Simulation summary

According to SevenNet-0 (machine-learned potential), an oxygen substitutional on nitrogen (O(N)) (next to 3 Sc and 3 Y) in Sc2YN3 (space group P-3m1, No. 164) (1/12 substitution) has a substitution energy E_sub of -3.0 eV. When bulk HfO2 (monoclinic, P21/c) is measured, the smallest direct gap is 5.61 eV (powder, 300 K, diffuse reflectance). At the r2SCAN level, the (010) facet of monoclinic hafnium oxide (space group P21/c, No. 14) (5.2 Å thick) shows a calculated minimum direct energy gap of 2.407 eV. According to PBE+D3(BJ), a sheet of ZrSnSe4 (space group P2/m) (3 layers) has a cleaving energy of 0.4 J m⁻². At the HSEsol level, a neutral missing scandium atom (v(Sc)) in ordered Sc0.5Al0.5N (space group R3m, No. 160) (calculated in a cell of 28 atoms) shows a calculated widest band gap in the vicinity of the Fermi level of 1.482 eV, a calculated ε(lowest unoccupied) − ε(highest occupied) of 1.376 eV, a net spin magnetization integrated over the cell of 3 Bohr magnetons and a largest on-site spin moment of 0.562 Bohr magnetons. According to SevenNet-l3i5 (machine-learned potential), ordered CdS0.5Se0.5 (space group P4/mmm, No. 123) has a volume per atom of 22 A^3/atom. According to PBE, the (001) facet of europium telluride (space group Fm-3m, No. 225) (15.9 Å thick) has a largest on-site spin moment of 7.037 Bohr magnetons. According to PBE, neutral antisite hafnium on the vanadium sublattice (Hf(V)) in VHfH4 (space group R-3m, No. 166) (calculated in a cell of 24 atoms) has a spin polarization around the Fermi energy of 5.26 %. According to PBEsol, a neutral H interstitial in Mg2SiO4 (space group Fd-3m) (28-atom cell) has a maximum atomic displacement in the host lattice of 0.273 Å. Measurements on Si3N4 (cubic spinel, Fd-3m) find a band gap of 4.8 eV (powder, soft X-ray absorption and emission spectroscopy). At the rSCAN level, willemite-II silicon nitride shows a calculated widest band gap in the vicinity of the Fermi level of 4.672 eV and a calculated ε(lowest unoccupied) − ε(highest occupied) of 4.672 eV. At the PBEsol level, HfWFe2 (space group P4/mmm) shows a length of lattice vector a of 3.002 Å, a cell length c of 6.227 Å, a volumetric mass density of 14.03 g/cm^3, a mean nearest-neighbour (NN) spacing of 2.595 Å and a shortest interatomic distance d_min of 2.555 Å. According to PBE+D3(BJ), ordered W0.5Mo0.5Te2 (space group P21/m, No. 11) has an electronic density of states near the Fermi level (within about 0.4 eV) of 0.336 states/eV per atom. At the HSEsol level, a neutral missing nitrogen atom (v(N)) (site 4 of 4) in GeSi2N4 (space group Cc, No. 9) (calculated in a cell of 28 atoms) shows a calculated widest band gap in the vicinity of the Fermi level of 1.421 eV, a calculated ε(lowest unoccupied) − ε(highest occupied) of 0.959 eV, a net spin magnetization integrated over the cell of 0.998 Bohr magnetons and a largest on-site spin moment of 0.148 Bohr magnetons.